First-principles data

As2 Ba1 Li1 Sc1 (I-4m2), in the LiBaScP2 lattice by WC -> calculated lowest direct bandgap 0.775 eV
Cd1 Fr2 H4 (I4/mmm), under +5.4% shear between [001] and [110] by DFT-HSE06 -> calculated lowest direct bandgap 2.593 eV, ΔE vs. the undeformed cell 1.136 meV atom⁻¹, σ_shear 0.320 GPa
Ga2 Sr1 Te4 (Cccm) by DD-PBE0 -> calculated lowest direct bandgap 1.283 eV [lab value: Ga2 Sr1 Te4 (I4/mcm): band gap 0.93 eV (powder, 295 K, diffuse reflectance)]
alpha-HfNCl by rev-vdW-DF2 -> calculated lowest direct bandgap 2.164 eV [lab value: HfNCl (R-3m): smallest direct gap 4.0 eV (powder, optical spectroscopy)]
rock salt PbTe, +2.25% [110] uniaxial strain by DFT (LDA) -> calculated lowest direct bandgap 0.537 eV [lab value: unstrained PbTe (rocksalt, Fm-3m): smallest direct gap 0.32 eV (300 K, direct)]
GaAlAs2 (P3m1), +1.5% biaxial strain in the (0001) plane by DFT (LDA) -> calculated lowest direct bandgap 0.533 eV
S1 Se3 Sn5 Te1 (R3m), in the Pb5SSe3Te lattice by DFT-HSE06 -> calculated lowest direct bandgap 0.500 eV
Li1 Nb1 Os1 Pb1 (F-43m), in the LiNbOsSn lattice by HSE03 -> calculated lowest direct bandgap 1.742 eV
Ge1 Si2 (I-4m2) by PBE0 -> calculated lowest direct bandgap 1.805 eV
Br4 Ca1 Cs2 I2 Sr1 (I4/mmm), in the Cs2SrMnI2Br4 lattice by TASK -> calculated lowest direct bandgap 6.234 eV
SO3 (P21/c), +4.5% shear strain between [001] and [010] by HSE06+D3(BJ) -> calculated lowest direct bandgap 7.846 eV, ΔE vs. the undeformed cell 0.584 meV atom⁻¹, σ_shear 0.310 GPa
Pb4 Se2 Sn1 Te3 (R3m) by DFT-HSE06 -> calculated lowest direct bandgap 0.620 eV